Within SevenNet-l3i5 (machine-learned potential), Sc2PdGa2 (P4/mbm) is found to have a volume of 18.4 Å^3/atom.
Zr12AlSi5C6 (P-62m) was studied in r2SCAN meta-GGA, where its volume equals 16.4 Å^3/atom.
Within DFT (PBEsol), SrCaSnP2 (Cmc21) is found to have a volume of 26.0 Å^3/atom.
Within r2SCAN meta-GGA, half-Heusler ErNiSb is found to have a volume of 20.7 Å^3/atom. Measurements on it find a volume of 20.55 Å³/atom (diffraction).
copper aluminum disulfide (Pmn21) was studied in WC, where its volume equals 18.4 Å^3/atom. In the lab, CuAlS2 (I-42d) shows a volume of 18.38 Å³/atom (diffraction).
Within PBEsol+D3, KGaGeO4 (I-4) is found to have a volume of 15.9 Å^3/atom.
Within r2SCAN-L, Ti6Ge2Pt (P-62m) is found to have a volume of 16.5 Å^3/atom.
Ta3Ni (Pm-3n) was studied in r2SCAN+rVV10, where its volume equals 16.1 Å^3/atom.
Within EAM (force field), Co3CuAl3 (R3m) (remark: doubtful: it relaxed to a cell whose proportions differ from the given one's by over 8%) is found to have a volume of 13.4 Å^3/atom.
Within GFN1-xTB (tight binding), In7PAs6 (R3m) is found to have a volume of 27.9 Å^3/atom.
Within r2SCAN+D3(BJ), H8TiN2F6 (P-3m1) is found to have a volume of 8.1 Å^3/atom. In experiments on it, the volume is 8.39 Å³/atom (diffraction).
HfZrVTe6 (Cm) (treated as non-magnetic) was studied in r2SCAN+D3(BJ), where its volume equals 28.8 Å^3/atom.
Within r2SCAN meta-GGA, In4BaAs2 (R-3m) is found to have a volume of 27.9 Å^3/atom.
Within r2SCAN meta-GGA, W3Si4 (I4/mmm) is found to have a volume of 13.7 Å^3/atom.
Au2In2SnSb (R3m) was studied in r2SCAN+rVV10, where its volume equals 24.4 Å^3/atom.
ordered Ba0.5Sr0.5NiSn (Cm) (+1.5% (001) biaxial strain) was studied in r2SCAN meta-GGA, where its volume equals 27.0 Å^3/atom.
Within HSE06 hybrid DFT, Al9Y3N2 (P-3m1) is found to have a volume of 18.5 Å^3/atom.
Within HSEsol, ordered Zr0.5Ti0.5PdSi (R3m) is found to have a volume of 17.2 Å^3/atom.
Within DFT (PBEsol), MnFe4Co3 (Pmm2) (remark: doubtful) is found to have a volume of 10.1 Å^3/atom.
ordered Cd0.6Hg0.4S0.8Te0.2 (Imm2) was studied in HSE06 hybrid DFT, where its volume equals 27.5 Å^3/atom.
Hf3SnS7Se (P3m1) was studied in PET-OMat-S+D3(BJ) (machine-learned potential), where its volume equals 22.1 Å^3/atom.
ScBr2I (P63/mmc) was studied in r2SCAN meta-GGA, where its volume equals 32.8 Å^3/atom.
NiIn5 (Pmma) was studied in r2SCAN meta-GGA, where its volume equals 22.3 Å^3/atom.
Al2Ni (Pnma) was studied in r2SCAN meta-GGA, where its volume equals 13.1 Å^3/atom.
BaLa2Cu (R-3m) was studied in DFT (PBEsol), where its volume equals 34.7 Å^3/atom.
TaMo15 (Pm-3m) was studied in HSE06 hybrid DFT, where its volume equals 15.5 Å^3/atom.
TaCr7 (I4/mmm) (at p = 6 GPa) was studied in DFT-LDA, where its volume equals 11.4 Å^3/atom.
V6Ru7 (R-3m) (-1.5% uniaxial strain parallel to [0001]) was studied in DFT (PBEsol), where its volume equals 13.1 Å^3/atom.
Within r2SCAN meta-GGA, Ti4GeN2 (Cmcm) is found to have a volume of 12.4 Å^3/atom.
Sc6Ru4FeCo (P4/mmm) was studied in r2SCAN meta-GGA (remark: doubtful), where its volume equals 16.4 Å^3/atom.
Within DFT (PBEsol), Ca2Au2Cu3 (C2/m) is found to have a volume of 18.5 Å^3/atom.
Within SevenNet-l3i5 (machine-learned potential), Ag2Cu2O3 (I41/amd) is found to have a volume of 13.8 Å^3/atom. Measurements on it find a volume of 13.22 Å³/atom (diffraction).